Calculated properties

HfAg [P21/m]; r²SCAN; mean distance from the Ag site to its 9 nearest neighbours 2.929 Å
Ni₂P₂Sc [I4/mmm, no. 139]; GGA-PBEsol; bulk modulus 175 GPa
hexagonal close-packed rhodium, at a pressure of 4 GPa; r2SCAN+rVV10; density of states within about 0.2 eV of the Fermi level 1.569 states/eV per atom; Drude plasma energy (mean over directions) 8.658 eV; Drude plasma energy (in the basal plane) 8.124 eV; Drude plasma energy (along c) 9.639 eV; resistivity times mean free path, ρλ (mean over directions) 3.639 10⁻¹⁶ Ω m²; resistivity times mean free path, ρλ (in the basal plane) 4.462 10⁻¹⁶ Ω m² [observed: Rh (Fm-3m): product of resistivity and mean free path = 4.5 10⁻¹⁶ Ω m² (film, by Fuchs' model, Fuchs-Sondheimer fit of resistivity against thickness); Rh (Fm-3m) at ambient pressure: plasma energy = 4.16 eV (from infrared Drude fit, optical), plasma energy = 5.19 eV (from infrared Drude fit, optical)]
MgHg2SSe2 [Cmc21]; GGA-PBEsol (remark: without LO-TO splitting); top optical phonon 347 cm⁻¹
GaNiY [P-6m2, no. 187]; r²SCAN; density of states within about 0.2 eV of the Fermi level 0.725 states/eV per atom; mean Fermi velocity 4.772 10⁵ m/s
skippenite (Bi2Se2Te) [R-3m], -0.75% biaxial strain in the (0001) plane; GFN1-xTB (tight binding); volume 27 Å³ per atom [observed: unstrained Bi2Se2Te (R-3m): volume = 29.43 Å³/atom (diffraction)]
BaSiSr [F-43m, no. 216]; HSE; lattice constant a 7.836 Å; density 3.493 g/cm³; mean distance to the nearest neighbour 3.393 Å
AlCuHfNi [F-43m, no. 216]; SCAN; volume 14 Å³ per atom
HfN₃Y₂ [C2/m, no. 12]; r²SCAN; lattice constant a 5.813 Å; lattice constant b 10.13 Å; lattice constant c 3.339 Å; density 8.218 g/cm³; mean distance to the nearest neighbour 2.324 Å; mean distance from Hf to its 6 nearest neighbours 2.308 Å
Ca2MnO3 [P-3m1]; r²SCAN; net moment 0.8 μB per atom
tetragonal zirconia, sheared by +4.5% between the [100] and [001] axes; SCAN; calculated band gap 4.6 eV [observed: unstrained ZrO2 (tetragonal, P42/nmc): band gap = 5.8 eV]
AgAl [P42/mmc]; HSE; density of states within about 0.2 eV of the Fermi level 0.252 states/eV per atom
Ca₄MgSe₅ [R-3m, no. 166]; r²SCAN; energy of formation -2.1 eV per atom
Pb₂PtS₆ [C2/m, no. 12]; rev-vdW-DF2; lowest optical phonon at the zone centre (negative if imaginary) 48.54 cm⁻¹
Ga₂N₆ScY₃ [P3m1, no. 156]; GGA-PBEsol (remark: doubtful); static permittivity 15
NiCu [Amm2]; r2SCAN+rVV10; volume 11 Å³ per atom
CHfSZr [P6₃mc, no. 186]; r²SCAN; volume 15 Å³ per atom
AlCl3 [R-3]; rVV10 (remark: without LO-TO splitting); top optical phonon 422 cm⁻¹
Ag₃Na₃Sb₂ [R-3m, no. 166], +2% [0001] uniaxial strain, lateral dimensions fixed; r2SCAN0; calculated smallest direct gap 1.952 eV; energy relative to the unstrained cell 1.481 meV/atom; uniaxial stress, positive in tension 0.887 GPa
As₃Fe₄PTe₄ [P1, no. 1]; HSE; volume 17 Å³ per atom
ordered In₀.₅Ga₀.₂₅Al₀.₂₅Sb₀.₅As₀.₅ [P1, no. 1]; MGGAC; hole mass (harmonic mean over directions) 0.201 m_e
BaBi₂GaLi [I-4m2, no. 119]; mTASK; density of states within about 0.2 eV of the Fermi level 0.020 states/eV per atom
Ir₄Pb₅Sn₃ [P-43m, no. 215]; r²SCAN; highest zone-centre vibration of the computed cell 150.7 cm⁻¹; energy of mixing from IrSn2 and IrPb2 in the Fm-3m structure 24.40 meV/atom
HfMoPtTi [I4/mmm, no. 139]; mBEEF; energy of formation -0.7 eV per atom
C₂InSc₄Si [P-6m2, no. 187]; GGA-PBEsol; elastic constant C33 201.2 GPa; elastic constant C44 53.71 GPa; Poisson's ratio (Hill average) 0.237; longitudinal speed of sound in a polycrystal 6.573 km/s; transverse speed of sound in a polycrystal 3.861 km/s; elastic Debye temperature 495.6 K
CaPt₄YZn₂ [P-6m2, no. 187]; GGA-PBEsol (remark: without LO-TO splitting); top optical phonon 232 cm⁻¹
ordered Mg₀.₇₅Zn₀.₂₅O [Pm-3m, no. 221], at a pressure of 20 GPa; r²SCAN; mean lattice thermal conductivity at 300 K 56.51 W/(m K); mean lattice thermal conductivity at 300 K with a single isotope of each element 61.38 W/(m K)
Br₄Rb₂Se [I4/mmm, no. 139], +1% isotropic strain within the (110) plane; r²SCAN; strain normal to the (110) plane -0.756 %
AsB₂Sb [R3m, no. 160], +2.4% biaxial (0001) strain at constant perpendicular cell length; PBEsol+D3; energy relative to the unstrained cell 16.16 meV/atom; mean in-plane stress, positive in tension 6.822 GPa
AlBGa₃P₅ [R3m, no. 160]; r2SCANh; calculated smallest direct gap 1.576 eV
BBaIr₂P [I4mm, no. 107]; r2SCAN+D3(BJ)-ATM; volume 19 Å³ per atom
Hf₄N₂SZn [P-6m2, no. 187]; GGA-PBEsol; density of states within about 0.2 eV of the Fermi level 0.284 states/eV per atom; shear modulus (Hill average) 103.9 GPa; Young's modulus (Hill average) 260.2 GPa; elastic constant C11 302.8 GPa; elastic constant C12 121.3 GPa; elastic constant C13 111.9 GPa